{"formula": "AgNiVO4", "sg": "#62", "xc": "r2SCAN+rVV10", "mean atomic volume [A^3/atom]": 11.4}
{"formula": "Ga2AlSe2S2", "sg": "#58", "xc": "r2SCAN+rVV10", "mean atomic volume [A^3/atom]": 23.4}
{"formula": "Cs3WAsSe3", "sg": "#62", "xc": "r2SCAN meta-GGA", "mean atomic volume [A^3/atom]": 39.8}
{"formula": "ZrIrBe", "sg": "#189", "xc": "r2SCAN meta-GGA", "mean atomic volume [A^3/atom]": 14.4}
{"formula": "SrMo2O4(AsO4)2", "sg": "#14", "xc": "r2SCAN meta-GGA", "mean atomic volume [A^3/atom]": 14.0}
{"formula": "BaSr11Fe8O24", "sg": "#8", "xc": "r2SCAN+U", "mean atomic volume [A^3/atom]": 14.0}
{"formula": "La2ReO4Cl2", "sg": "#65", "xc": "r2SCAN+rVV10", "mean atomic volume [A^3/atom]": 19.2}
{"formula": "Sc3TeS", "sg": "P21/m", "xc": "r2SCAN meta-GGA", "mean atomic volume [A^3/atom]": 21.2}
{"formula": "HgCd4O5", "sg": "#87", "xc": "r2SCAN meta-GGA", "mean atomic volume [A^3/atom]": 13.3}
{"formula": "CuNb2O6", "sg": "#71", "xc": "r2SCAN+U", "mean atomic volume [A^3/atom]": 11.8, "expt.": "CuNb2O6 (Pbcn): volume 11.26 Å³/atom (diffraction)"}
{"formula": "CuRu2S2Cl", "sg": "#139", "xc": "r2SCAN meta-GGA", "mean atomic volume [A^3/atom]": 17.4}
{"formula": "CaGeB2O6", "sg": "#15", "xc": "r2SCAN meta-GGA", "mean atomic volume [A^3/atom]": 8.7}
{"formula": "HgZn3S4", "sg": "Pmn21", "xc": "r2SCAN meta-GGA", "mean atomic volume [A^3/atom]": 21.0}
{"formula": "Si5S2", "sg": "#115", "xc": "r2SCAN+D4", "mean atomic volume [A^3/atom]": 21.0}
{"formula": "Cu12Co2Te13", "sg": "#1", "xc": "r2SCAN meta-GGA", "mean atomic volume [A^3/atom]": 25.2}
{"formula": "Mg30CdFeO32", "sg": "P4/mmm", "xc": "r2SCAN+U", "mean atomic volume [A^3/atom]": 9.5}
{"formula": "Sb2Te3", "sg": "Pnma", "xc": "r2SCAN+rVV10", "mean atomic volume [A^3/atom]": 33.7, "expt.": "Sb2Te3 (R-3m): volume 31.97 Å³/atom (302 K, diffraction)"}
{"formula": "Cs4Hf10Zr4C7O14", "sg": "#146", "xc": "r2SCAN meta-GGA", "mean atomic volume [A^3/atom]": 16.1}
{"formula": "ZnRe2N4", "sg": "#57", "xc": "r2SCAN meta-GGA", "mean atomic volume [A^3/atom]": 10.9}
{"formula": "In2GeI8", "sg": "#12", "xc": "r2SCAN+rVV10", "mean atomic volume [A^3/atom]": 41.5}
{"formula": "Ga5Al3GeO14", "sg": "#1", "xc": "DFT (PBEsol)", "mean atomic volume [A^3/atom]": 9.4}
{"formula": "CuVO3", "sg": "#74", "xc": "r2SCAN+U", "mean atomic volume [A^3/atom]": 16.2}
{"formula": "RbGaPo2", "sg": "#15", "xc": "HSE06 hybrid DFT", "mean atomic volume [A^3/atom]": 41.4}
{"formula": "Si39P2Se40S39", "sg": "#1", "xc": "vdW-DF3-opt2", "mean atomic volume [A^3/atom]": 24.5}
{"formula": "NaHf2TaN4", "sg": "P63/mmc", "xc": "r2SCAN meta-GGA", "mean atomic volume [A^3/atom]": 11.9}
{"formula": "Sc4Nb2C5", "sg": "P-3m1", "xc": "r2SCAN meta-GGA", "mean atomic volume [A^3/atom]": 13.2}
{"formula": "Sm4RhSn4", "sg": "#62", "xc": "r2SCAN meta-GGA", "mean atomic volume [A^3/atom]": 26.3}
{"formula": "CaCoSi", "sg": "#129", "xc": "r2SCAN meta-GGA", "mean atomic volume [A^3/atom]": 19.1}
{"formula": "La3Y2Hf5N10", "sg": "#160", "xc": "r2SCAN meta-GGA", "mean atomic volume [A^3/atom]": 13.8}
{"formula": "Y5SiSe4", "sg": "Immm", "xc": "r2SCAN meta-GGA", "mean atomic volume [A^3/atom]": 24.2}
{"formula": "ZrTaSi2AsS", "sg": "#129", "xc": "r2SCAN meta-GGA", "mean atomic volume [A^3/atom]": 16.6}
{"formula": "Lu7Ag4Cu3S14", "sg": "#143", "xc": "r2SCAN meta-GGA", "mean atomic volume [A^3/atom]": 21.2}